DFT results

TiHfSn2S8 (space group P2/m)
functional: BEEF-vdW
remark: doubtful: it includes the strain energy of another functional's geometry
formation energy from the elements: -0.89 eV/atom

ZrIr₆Al (space group P4/mmm, tetragonal)
functional: PBEsol
formation energy from the elements: -0.53 eV/atom

SrCd₂As₂ (space group P3̄m1, trigonal)
functional: r2SCAN
formation energy from the elements: -0.79 eV/atom

Sr₂Pt₂SiGe₅ (space group Amm2, orthorhombic)
functional: r2SCAN
formation energy from the elements: -0.66 eV/atom

NbNi₂Si₂ (space group I4/mmm, tetragonal)
functional: SevenNet-l3i5 (machine-learned potential)
formation energy from the elements: -0.59 eV/atom

Ta4As5 (space group I4/m)
functional: PBEsol
formation energy from the elements: -0.27 eV/atom

YZr₂Co₂ (space group I4/mmm, tetragonal)
functional: PBEsol
formation energy from the elements: -0.22 eV/atom

Hf2Co6B (space group Fm-3m)
functional: PBEsol
formation energy from the elements: -0.48 eV/atom

BePb3S4 (space group P-43m)
functional: r2SCAN
formation energy from the elements: -0.50 eV/atom

CdCuTiSe₄ (space group I4̄, tetragonal)
functional: r2SCAN
formation energy from the elements: -0.65 eV/atom

MgSnZnSe₃ (space group P3m1, trigonal)
functional: LDA
remark: doubtful: it includes the strain energy of another functional's geometry
formation energy from the elements: -0.66 eV/atom

MgLuCu₂ (space group Fm3̄m, cubic)
functional: r2SCAN-L
remark: doubtful: it includes the strain energy of another functional's geometry
formation energy from the elements: -0.19 eV/atom

RbCuC₂ (space group P4₂/mmc, tetragonal)
functional: LDA
formation energy from the elements: 0.42 eV/atom

LaBiO₂Te (space group P2₁/m, monoclinic)
functional: MACE-MPA-0 (machine-learned potential)
formation energy from the elements: -2.04 eV/atom

tetragonal perovskite BaTiO₃
functional: HSE06
remark: doubtful: it includes the strain energy of another functional's geometry
formation energy from the elements: -3.28 eV/atom
lab value: formation enthalpy -1660 kJ/mol (298 K, Barin's thermochemical tables)

Ta₂W₂Co (space group I4/mmm, tetragonal)
functional: r2SCAN+rVV10
remark: not the ground state; doubtful: it includes the strain energy of another functional's geometry
formation energy from the elements: -0.10 eV/atom

CsRbTeSe (space group P3m1, trigonal)
functional: r2SCAN
formation energy from the elements: -1.08 eV/atom

TiZrVS6 (space group P3m1)
functional: PBEsol
remark: doubtful: it includes the strain energy of another functional's geometry
formation energy from the elements: -1.29 eV/atom

LiAgGeN2 (space group P-4m2)
functional: LDA
remark: doubtful: it includes the strain energy of another functional's geometry
formation energy from the elements: 0.03 eV/atom

Sc₂Mn₂Ga₂C (space group C2/m, monoclinic)
functional: MACE-MPA-0 (machine-learned potential)
formation energy from the elements: -0.49 eV/atom

TaMo₃Se₆Te₂ (space group P3m1, trigonal)
functional: HSE06+D3(BJ)
remark: doubtful: it includes the strain energy of another functional's geometry
formation energy from the elements: -0.63 eV/atom

C₅₄H₅₈Si₂ (space group P1̄, triclinic)
functional: r2SCAN+D3(BJ)
remark: doubtful: it includes the strain energy of another functional's geometry
formation energy from the elements: -0.09 eV/atom

Al₇As₅Sb₂ (space group R3m, rhombohedral)
functional: PET-OMAD-S+D3(BJ) (machine-learned potential)
formation energy from the elements: -0.24 eV/atom

BaSrCaPbSe4 (space group P-1), P-1 order
functional: HSE06
formation energy from the elements: -1.82 eV/atom

NiTlS (space group C2/m, monoclinic)
functional: r2SCAN+rVV10
formation energy from the elements: -0.36 eV/atom

NbNi₇ (space group P6̄m2, hexagonal)
functional: HSE06
formation energy from the elements: 0.06 eV/atom

FrKNaAs (space group P3̄m1, trigonal)
functional: HSE06
formation energy from the elements: -0.38 eV/atom

Li₂TaNbO₆ (space group Imm2, orthorhombic)
functional: r2SCAN+rVV10
remark: doubtful: it includes the strain energy of another functional's geometry
formation energy from the elements: -2.75 eV/atom

BaZnBiSb (space group I4/mmm, tetragonal)
functional: r2SCAN+SOC
remark: doubtful: it includes the strain energy of another functional's geometry
formation energy from the elements: -0.71 eV/atom

Be8Ta3Ti (space group Fmmm)
functional: PBEsol
formation energy from the elements: -0.18 eV/atom

ScSnBr5 (space group Immm)
functional: WC
remark: doubtful: it includes the strain energy of another functional's geometry
formation energy from the elements: -1.34 eV/atom

Cr3Co (space group Cmcm)
functional: PET-OMat-S (machine-learned potential)
formation energy from the elements: 0.12 eV/atom